DFT results

Crystal; Space group; System; Theory; Remark; Result; observed
RbAg₃Se₂; P3̄m1, no. 164; Cl(Se), substituted fraction x = 1/12; DD-r2SCANH; doubtful; theoretical largest energy gap near the Fermi level 1.566 eV; -
langasite-type Ba₃Ga₃Si₂TaO₁₄; -; Zn(Ga), substituted fraction x = 1/6; HSE06; -; "theoretical largest energy gap near the Fermi level 4.416 eV; theoretical HOMO-LUMO energy gap ΔEHL 0.414 eV; cell spin magnetic moment 1 μB; largest local spin magnetic moment μ_spin 0.358 μB"; -
wolframite-type indium vanadate; P2/c, no. 13; H(O) (4-fold site), substituted fraction x = 1/32; HSE06; doubtful: the cells may differ in a second way, such as a distortion that only some of them made, so their differences needn't come from the stated change; "theoretical largest energy gap near the Fermi level 2.525 eV; theoretical HOMO-LUMO energy gap ΔEHL 2.525 eV"; -
alpha-silver aluminate; -; -; PBEsol+SOC; -; "theoretical largest energy gap near the Fermi level 1.448 eV; theoretical HOMO-LUMO energy gap ΔEHL 1.448 eV"; optical gap 3.6 eV (powder, diffuse reflectance)
Cd5ZnSe6; P3m1; neutral Zn-on-Se antisite (site 5 of 6), 36-atom cell; HSE06; doubtful: the moment doesn't fit the electron count, so bands are partly filled on this k-mesh; "theoretical largest energy gap near the Fermi level 0.762 eV; theoretical HOMO-LUMO energy gap ΔEHL 0.000 eV; cell spin magnetic moment 1.5 μB; largest local spin magnetic moment μ_spin 0.188 μB"; -
Mg3Hg2ZnTe6; P3m1; neutral Mg-on-Hg antisite (site 1 of 2), 36-atom cell; r2SCAN50; -; "theoretical largest energy gap near the Fermi level 3.517 eV; theoretical HOMO-LUMO energy gap ΔEHL 3.517 eV"; -
Al₄As₃Sb; Cm, no. 8; -; PBEsol; -; "theoretical largest energy gap near the Fermi level 1.051 eV; theoretical HOMO-LUMO energy gap ΔEHL 1.051 eV"; -
chalcopyrite silver indium selenide; I4̄2d, no. 122; Ta(Ag), substituted fraction x = 1/8; HSE06; doubtful: the moment doesn't fit the electron count, so bands are partly filled on this k-mesh; "theoretical largest energy gap near the Fermi level 0.563 eV; theoretical HOMO-LUMO energy gap ΔEHL 0.000 eV; cell spin magnetic moment 1.25 μB; largest local spin magnetic moment μ_spin 0.656 μB"; undoped AgInSe2 (I-42d): band gap 1.2 eV
Cd4Al6O12S; I-43m; neutral O vacancy, 46-atom cell; evGW@r2SCAN; -; "theoretical largest energy gap near the Fermi level 4.590 eV; theoretical HOMO-LUMO energy gap ΔEHL 4.590 eV"; -
Mg₂Cd₃S₄Te; I4̄m2, no. 119; Au(Cd) (next to 4 S), substituted fraction x = 1/15; DD-r2SCANH; doubtful: the k-mesh, or the interpolation on it, may be too coarse; "theoretical largest energy gap near the Fermi level 1.850 eV; cell spin magnetic moment 1 μB"; -
Hf₂Ni₂AlSb; Fdd2, no. 43; Nb(Hf), substituted fraction x = 1/8; PBEsol; -; "theoretical largest energy gap near the Fermi level 0.518 eV; theoretical HOMO-LUMO energy gap ΔEHL 0.000 eV"; -
alpha-lead(II) oxide; -; Ru(Pb), substituted fraction x = 1/16; HSE06; doubtful; theoretical largest energy gap near the Fermi level 0.910 eV; undoped PbO (α-PbO litharge, tetragonal, P4/nmm): band gap 1.92 eV
rutile titanium dioxide; P4₂/mnm, no. 136; Br(O), dopant: Br, 6.25%; PBEsol; doubtful: the moment doesn't fit the electron count, so bands are partly filled on this k-mesh; "theoretical largest energy gap near the Fermi level 2.084 eV; theoretical HOMO-LUMO energy gap ΔEHL 0.000 eV"; undoped TiO2 (rutile, P42/mnm): band gap 3.02 eV (indirect)
Rb2Cu2TiS4; P42/mcm; -; evGW@r2SCAN; -; "theoretical largest energy gap near the Fermi level 3.363 eV; theoretical HOMO-LUMO energy gap ΔEHL 3.363 eV"; band gap 2.19 eV (optical absorption)
InAl₅P₄Sb₂; P1, no. 1; Si(P) (site 2 of 4), substituted fraction x = 1/12; HSE06; -; "theoretical largest energy gap near the Fermi level 0.860 eV; theoretical HOMO-LUMO energy gap ΔEHL 0.000 eV"; -
In5GaSe3S3; P3m1; Te substituting for Se (site 3 of 3), 16.7% Te; DD-r2SCANH+SOC; -; "theoretical largest energy gap near the Fermi level 0.600 eV; theoretical HOMO-LUMO energy gap ΔEHL 0.600 eV"; -
PbSnS₂; R3m, no. 160; Sb(S) (6-fold site), substituted fraction x = 1/14; EV93; -; "theoretical largest energy gap near the Fermi level 0.455 eV; theoretical HOMO-LUMO energy gap ΔEHL 0.000 eV"; undoped PbSnS2 (Pnma): optical gap 1.05 eV
NaMoO₂; P1̄, no. 2; neutral V(O) (site 4 of 4), 32 atoms/cell; HSE06; -; "theoretical largest energy gap near the Fermi level 1.049 eV; theoretical HOMO-LUMO energy gap ΔEHL 1.049 eV"; -
ScSbSe2Te; P1; Mg substituting for Sb (next to 6 Se), 1 in 6; rVV10; -; "theoretical largest energy gap near the Fermi level 0.481 eV; theoretical HOMO-LUMO energy gap ΔEHL 0.000 eV"; -
CsCd₄P₃; P4/mmm, no. 123; neutral V(P) (4-fold site), 32 atoms/cell; HSE06; doubtful; "theoretical largest energy gap near the Fermi level 0.428 eV; cell spin magnetic moment 1 μB"; -
Pb₃Sn₂Se₄Te; Cm, no. 8; -; HLE17; doubtful: the cell's symmetry or starting geometry may have kept it from a lower structure; "theoretical largest energy gap near the Fermi level 0.829 eV; theoretical HOMO-LUMO energy gap ΔEHL 0.829 eV"; -
CaB2H8; P42/m; neutral H vacancy (site 3 of 3), 44-atom cell; PBEsol; -; "theoretical largest energy gap near the Fermi level 2.652 eV; theoretical HOMO-LUMO energy gap ΔEHL 0.962 eV"; -
Sr₂AgAuO₄; C2/m, no. 12; neutral Fᵢ, 24 atoms/cell; MS0; doubtful: the moment doesn't fit the electron count, so bands are partly filled on this k-mesh; "theoretical largest energy gap near the Fermi level 1.446 eV; theoretical HOMO-LUMO energy gap ΔEHL 0.000 eV"; -
Cs₃LaI₆; P4₂/m, no. 84; -; HSE06; -; "theoretical largest energy gap near the Fermi level 4.310 eV; theoretical HOMO-LUMO energy gap ΔEHL 4.310 eV"; -
NpSeO₅; -; 2D sheet; HISS; doubtful; theoretical largest energy gap near the Fermi level 4.712 eV; -
SrYCuS₃; P2₁/m, no. 11; neutral V(S) (next to 2 Sr and 3 Y), 36 atoms/cell; HSE06; -; "theoretical largest energy gap near the Fermi level 1.110 eV; cell spin magnetic moment 0.000 μB; largest local spin magnetic moment μ_spin 0.001 μB"; -
Ra2ScSbO6; Fm-3m; Ti substituting for Sc, 1 in 4; PBEsol; -; "theoretical largest energy gap near the Fermi level 2.444 eV; theoretical HOMO-LUMO energy gap ΔEHL 0.000 eV"; -
cubic mercury telluride; F4̄3m, no. 216; As(Hg), substituted fraction x = 1/16; r2SCAN+rVV10; -; "theoretical largest energy gap near the Fermi level 0.339 eV; theoretical HOMO-LUMO energy gap ΔEHL 0.000 eV"; undoped HgTe (F-43m): band gap 0 eV (a semimetal, at an unstated temperature)
LiMnPO₅; P1̄, no. 2; -; HSE06; -; "theoretical largest energy gap near the Fermi level 2.740 eV; theoretical HOMO-LUMO energy gap ΔEHL 2.740 eV; largest local spin magnetic moment μ_spin 2.572 μB"; -
Sc₇GaN₈; C2/m, no. 12; O(N) (site 2 of 4), substituted fraction x = 1/24; PBEsol; -; "theoretical largest energy gap near the Fermi level 0.229 eV; theoretical HOMO-LUMO energy gap ΔEHL 0.000 eV"; -
CaGa₂As₂O₇; R32, no. 155; neutral Oᵢ, 36 atoms/cell; DD-r2SCANH; -; "theoretical largest energy gap near the Fermi level 6.662 eV; theoretical HOMO-LUMO energy gap ΔEHL 6.662 eV"; -
PbSn₂S₂Se; P2₁, no. 4; -; evGW0@PBEsol; -; "theoretical largest energy gap near the Fermi level 0.453 eV; theoretical HOMO-LUMO energy gap ΔEHL 0.453 eV"; -